monoclinic Ge7 S2 Se5 (space group C2/m); PET-MAD-S 1.6 (machine-learned potential); polycrystalline shear modulus in the Voigt-Reuss-Hill approximation 31.04 GPa; polycrystalline Young's modulus (Hill) 74.15 GPa
monoclinic ordered Hf0.5Ti0.5Si (space group P2_1/m); PBE; a 5.141 Å; lattice parameter b 3.713 Å; unit-cell parameter c 6.750 Å; ρ 7.282 g/cc; mean distance to the closest neighbouring atom 2.537 Å; β (conventional cell) 90.96 °
CuAu-I-type GaAs0.5Sb0.5, biaxial ε_∥ = +2.4%, (001) plane; r2SCAN+SOC (remark: doubtful: the gap is so narrow that the bands may be crossed or inverted); calculated minimum direct band gap 0.045 eV [experiment: unstrained GaAs0.5Sb0.5 (alloy, F-43m): band gap 0.81 eV]
rhombohedral BiFeO3 (space group R3c), at 4 GPa; r2SCAN; cell volume per atom 12.0 Å^3/atom [experiment: BiFeO3 (R3c) at ambient pressure: volume 12.47 Å³/atom (295 K, diffraction)]
hexagonal Cr1 Hf2 N3 (space group P-6m2), P = 4 GPa; CHGNet 0.3.0 (machine-learned potential); cell volume per atom 10.8 Å^3/atom
rhombohedral ordered Sc0.8In0.2N (space group R-3m), -1% strain applied along the [11-20] axis; LDA; calculated minimum direct band gap 1.167 eV
hexagonal ReB2 (space group P63/mmc), at 6 GPa; r2SCAN; calculated band gap E_g 0.00 eV
cubic titanium dioxide (space group Fd-3m), biaxial ε_∥ = -2.25%, (110) plane; PBEsol; strain energy 6.980 meV per atom; mean in-plane normal stress in the tension-positive convention -1.920 GPa
orthorhombic bismuth phosphate (space group Cmcm), under biaxial strain of +2.25% in the (010) plane, other dimensions fixed; PBEsol; strain energy 8.234 meV per atom; mean in-plane normal stress in the tension-positive convention 4.338 GPa
tetragonal aluminum phosphate (space group I-4), biaxial ε_∥ = -1.5%, (001) plane; GLLB-SC; m_e* 0.60 m0
Mo3WS8 (space group Pmm2); PBE+D3(BJ); longest Mo–X distance (X = first-shell neighbor) 2.406 Å
orthorhombic Cr1 N3 Nb1 Zr1 (space group Imm2); PBEsol; density of electronic states g(E) within roughly 0.2 eV on either side of the Fermi level 0.455 states/eV per atom; spin polarisation near the Fermi level 6.46 %; maximum site-projected spin moment 2.283 μ_B
cinnabar-type mercuric oxide, -0.75% strain applied along the [1-100] axis; r2SCAN+D3(BJ)-ATM; ε_s 10.3 [experiment: unstrained HgO (yellow, Pnma): static permittivity 9.4 (298 K, at 100 kHz)]
AuCuSn8 (space group C222), +1% uniaxial strain along [100]; PBEsol (remark: doubtful); density of electronic states g(E) within roughly 0.2 eV on either side of the Fermi level 0.464 states/eV per atom
hexagonal ordered AlTe0.5Se0.5 (space group P6_3mc); rev-vdW-DF2; m_e* 0.43 m0
kyanite (Al2SiO5) (space group P-1); HSEsol; calculated band gap E_g 7.63 eV [experiment: band gap 9.4 eV (kyanite, 300 K, normal-incidence specular reflectance)]